Simulation summary

* iridium (111) surface capped with Pd3Pt (1 Pa, 25 °C): VASP (RPBE) lowest swap energy with the first subsurface layer 0.57 eV, O + H barrier height 1.05 eV, barrier to reaction between OH and H 0.77 eV, base-10 logarithm of the cleaning time in seconds 4.24
* CsIr2Sb2 (I4/mmm): r2SCAN calculated density 9.01 g/cm^3, E_coh 4.40 eV atom⁻¹, electronic density of states at the Fermi level N(EF) 0.28 per eV per atom
* KRhGe (Pnma, no. 62): r2SCAN formation energy from the elements -0.2 eV atom⁻¹
* NaBiO3 (0 0 1) surface (C2/m, no. 12): r²SCAN+rVV10 ionization potential (semilocal DFT) 6.10 eV, electron affinity Eea calculated with a semilocal XC functional 4.55 eV
* CoCuGa3 (P3m1): r2SCAN net magnetization 0.0 μB per atom
* WSe2 doped to 10^17.1 cm⁻³ with tantalum, grown at 600 °C in 10^−3.5 bar of hydrogen with the anion chemical potential a fraction 0.3 of the way from the anion-poor to the anion-rich limit, and subsequently annealed at 425 °C: VASP (PBEsol with hybrid band edges) (remark: an upper limit) log₁₀ of the concentration of compensating charges in cm⁻³ 12
* GaAs: GaAs with 1 As, 1 Zn and 1 H added, and 2 Ga removed, in charge state −2, structure 7b99cc: our DFT code (PBEsol) energy relative to the starting structure -2.61 eV
* PbSnTe2 (1 1 0) surface (P4/nmm, no. 129): r²SCAN+rVV10 valence band maximum below the vacuum level 4.5 eV
* ScZrF7 (P-421m): r2SCAN formation energy from the elements -4.1 eV atom⁻¹
* (111) surface of iridium strained by +2% and held at 150 °C: RPBE harmonic vibrations M–CO stretching frequency of atop CO 518 cm-1, vibrational frequency of the C–O stretch of CO on the atop site 2041 cm-1
* RbLaRu4As4 (0 0 1) surface (P4/mmm, no. 123): PBE surface energy γ 0.3 J/m^2
* rock-salt LaS: PBE atomic volume 25 Å³ per atom; vs experiment: volume 25.08 Å³/atom (diffraction)
* 0.95 µm of AlGa3As4, doped to 1e15 cm⁻³: PBEsol mixing energy relative to the binary end members 3.4 meV atom⁻¹
* BaThPt2 (0 0 1) surface (Pmmn, no. 59): r2SCAN surface energy γ 0.2 J/m^2
* CaI2 (P-3m1, no. 164): r2SCAN high-frequency dielectric constant ε∞ (r2SCAN) 3.60
* Cs5GdO4 (P-1, no. 2), species: O2: r2SCAN energy released on O2 uptake 2.43 eV per molecule, O2 uptake by weight in the first reaction step 3.6 %
* BaAg (Pnma, no. 62): PBEsol atomic volume 34 Å³ per atom; vs experiment: volume 35.86 Å³/atom (diffraction)
* CsRh4Pb4 (I4/m), (100) surface: PBE surface energy γ 0.4 J/m^2
* Pt3Ga2Al4 (P-3m1), (0001) surface: r2SCAN DFT-r2SCAN reaction barrier for H2 dissociation starting from the free molecule and clean surface 0.67 eV, transition-state energy ETS for dissociative adsorption of H2 (r²SCAN) 0.67 eV
* CeRh3B2 (P6/mmm, no. 191): PBE computed energy gap 0.0 eV; vs experiment: band gap 0 eV (a metal, no gap)
* BaHgO2 (R-3m, no. 166): r2SCAN formation energy from the elements -1.8 eV atom⁻¹
* ScNi3 (Pm-3m, no. 221): r2SCAN atomic volume 12 Å³ per atom
* La3Fe4Si4 (I4/mmm, no. 139): r2SCAN calculated density 5.94 g/cm^3, energy relative to the most stable decomposition products 66 meV atom⁻¹, E_coh 4.94 eV atom⁻¹, electronic density of states at the Fermi level N(EF) 0.57 per eV per atom
* 10^19.4 cm⁻³ Ta-doped WS2 from growth at 1100 °C and anion share 0.6: our DFT code (r²SCAN) log₁₀ of the hole density in cm⁻³ 18.85, μ − μ_sat -0.929 eV